DFT results

Ca4GdO(BO3)3 (Cm) / optB86b-vdW / unit cell dimension a: 8.073 Å / b-axis length: 16.017 Å / unit-cell parameter c: 3.544 Å / angle between the a and c axes: 101.17 degrees [measured: a = 8.105, b = 16.032, c = 3.56 Å (295 K, powder XRD, on the paper's own axes)]
FeSi-type OsSi (P213) / HSE06 / formation enthalpy: -0.5 eV per atom [measured: formation enthalpy = -65.2 kJ/mol (298 K)]
wulfenite (PbMoO4) (I41/a) / HSE06 (remark: the highest of several in any direction) / ωLO(Γ): 921 1/cm
zircon ErVO4 / r2SCANh (remark: 4f levels left out) / computed Eg^dir: 4.25 eV
Ni2B (I4/mcm) / PBE / formation enthalpy: -0.3 eV per atom [measured: formation enthalpy = -63.8 kJ/mol (tetragonal, 298 K)]
rock-salt PbSe (Fm-3m) / LDA / computed band gap Eg: 0.0 eV [measured: band gap = 0.26 eV (halite, 298 K)]
Ca4PrO(BO3)3 (Cm) / HSEsol / unit cell dimension a: 8.084 Å / b-axis length: 15.878 Å / unit-cell parameter c: 3.587 Å / angle between the a and c axes: 101.40 degrees [measured: a = 8.135, b = 16.067, c = 3.602 Å (295 K, powder XRD, on the paper's own axes)]
rock salt RbF (Fm-3m) / r2SCAN+rVV10 / maximum phonon frequency at Γ with the non-analytical term correction: 281 1/cm / ωLO(Γ): 281 1/cm [measured: zone-centre LO phonon = 286 cm⁻¹ (infrared reflectivity oscillator fit)]
NiSO4 (Cmcm) / PBE+U / Ni spin magnetic moment ms: 1.75 Bohr magnetons [measured: ordered moment = 2.1 μB (orthorhombic, for Ni, 4.2 K)]
cubic CrN / r2SCANh / unit cell dimension a: 4.146 Å [measured: a = 4.14 Å (X-ray diffraction)]
CuCd(SeO3)2 (P21/c) / AM05 / unit cell dimension a: 7.272 Å / b-axis length: 11.673 Å / unit-cell parameter c: 7.316 Å / angle between the a and c axes: 95.68 degrees
rock salt VN (Fm-3m) / vdW-DF-cx / V spin magnetic moment ms: 0.00 Bohr magnetons